DFT results

Formula & Space group & Case & experimental value & Functional & Remark & Result \\
\hline
Cs2KIrO6 & Fm-3m & - & - & r2SCAN meta-GGA & without LO-TO splitting & maximum zone-center phonon frequency (no LO-TO splitting) 775 cm^-1 \\
scheelite-type CaMoO4 & I41/a & -1% biaxial strain in the (001) plane & unstrained CaMoO4 (I41/a): a = 5.224, c = 11.428 Å (298 K, diffraction); unstrained CaMoO4 (powellite, tetragonal, I41/a): density 4.256 g/cm³ (X-ray) & GGA-PBEsol & - & a-axis length 5.158 angstrom; lattice parameter c 11.40 angstrom; crystal density 4.381 g cm⁻³; mean NN distance 1.886 angstrom; d_min(O–first shell) 1.778 angstrom; maximum first-shell bond length around oxygen 1.778 angstrom \\
cubic perovskite KYbF₃ & Pm3̄m, cubic & - & - & SevenNet-l3i5 (machine-learned potential) & - & Hill-averaged shear modulus G_H 29.58 GPa; Young's modulus E in the Hill approximation 75.35 GPa; C11 124.6 GPa; C12 20.90 GPa; C44 19.95 GPa; Poisson's ratio (Voigt–Reuss–Hill average) 0.274 \\
monoclinic hafnium niobium tin sulfide (HfNbSnS₆) & Cm, monoclinic & - & - & HSE06+D3(BJ) & doubtful: it includes the strain energy of another functional's geometry & ΔH_f -1.15 eV atom⁻¹ \\
cubic Y-Au-Ir compound Y₂AuIr & Fm3̄m, cubic & - & - & rev-vdW-DF2 & - & ΔH_f -0.87 eV atom⁻¹ \\
Pb2Zn3STe4 & R3m & - & - & DFT-LDA & doubtful: it includes the strain energy of another functional's geometry & ΔH_f -0.18 eV atom⁻¹ \\
trigonal Co-Pt-Cu compound Co₃Pt₄Cu₅ & P3m1, trigonal & +1.5% [112̄0] uniaxial strain & - & EAM (force field) & - & volume per atom 12.8 Å^3/atom \\
trigonal Sn₂TeSe₆ & P3̄1m, trigonal & - & - & GW (G₀W₀@HSE06) & - & calculated minimum vertical band gap 1.744 eV \\
rhombohedral cobalt rhodium vanadium sulfide (Co₄RhVS₈) & R3m, rhombohedral & - & - & PBEsol+DMFT & - & calculated energy gap 0.00 eV \\
PrSeCl & P4/nmm & - & - & LC-ωPBE & - & maximum spin magnetic moment on a single atom 1.889 μ_B \\
CH5NS2 & Pc & at 4 GPa & - & rVV10 & - & calculated minimum vertical band gap 1.115 eV \\
trigonal calcium silver tin arsenide (Ca₃Ag₂Sn₂As₄) & P3̄m1, trigonal & (0001) plane strained biaxially by +1%, remaining dimensions unchanged & - & r2SCAN+rVV10 & - & N(E) within ~0.4 eV of E_F 0.132 states/eV per atom; energy relative to the unstrained structure 2.348 meV/atom; mean in-plane stress σ_∥ (positive = tensile) 1.538 GPa \\
hexagonal SiSn & P6₃mc, hexagonal & - & - & r2SCANh & - & calculated minimum vertical band gap 1.000 eV \\
monoclinic SrSnSb₂O₈ & C2/m, monoclinic & - & - & GGA-PBEsol & - & calculated energy gap 1.45 eV \\
hexagonal barium selenide & P6₃mc, hexagonal & - & BaSe (Fm-3m): volume 35.94 Å³/atom (diffraction) & PET-OMat-S (machine-learned potential) & - & volume per atom 44.6 Å^3/atom \\
tetragonal Li-Cu compound Li₈Cu & I4/mmm, tetragonal & - & - & SCAN & doubtful: it includes the strain energy of another functional's geometry & ΔH_f 0.01 eV atom⁻¹ \\
orthorhombic Hf-Mn-Co-Pt compound HfMnCoPt & Pmmm, orthorhombic & at the lattice parameters of VMnCoPt & - & r2SCAN meta-GGA & - & N(E) within ~0.2 eV of E_F 0.417 states/eV per atom; Fermi velocity averaged over the Fermi surface 4.371 10⁵ m/s; DOS spin polarization near E_F -85.87 %; maximum spin magnetic moment on a single atom 3.301 μ_B \\
MgSn3O4 & I4mm & +2.4% shear strain between [110] and [001] & - & DFT-LDA & - & electron effective mass 0.46 m0 \\
tetragonal W-Pt-Ni compound W₃Pt₂Ni & P4/mmm, tetragonal & - & - & GGA-PBEsol & - & ΔH_f -0.14 eV atom⁻¹ \\
tetragonal Ta-Ni compound Ta₃Ni₄ & I4/mmm, tetragonal & -0.8% equibiaxial strain in (110) & - & EAM (force field) & doubtful: it relaxed to a cell whose proportions differ from the given one's by over 8% & volume per atom 13.4 Å^3/atom \\
orthorhombic Mn-Fe-Al-Ga compound Mn₄Fe₂AlGa & Pmmm, orthorhombic & - & - & r2SCAN meta-GGA & doubtful: it includes the strain energy of another functional's geometry & ΔH_f -0.05 eV atom⁻¹ \\
cubic Au-Sn-Pb compound Au₂Sn₃Pb & Pn3̄m, cubic & - & - & PET-OMat-S (machine-learned potential) & - & ΔH_f -0.12 eV atom⁻¹ \\
tetragonal Al-Zr-In compound AlZr₄In₅ & P4/mmm, tetragonal & - & - & DFT-LDA & - & N(E) within ~0.2 eV of E_F 0.611 states/eV per atom \\
cubic Ta-Co compound Ta₇Co & Im3̄m, cubic & - & - & GGA-PBEsol & without LO-TO splitting & maximum zone-center phonon frequency (no LO-TO splitting) 194 cm^-1 \\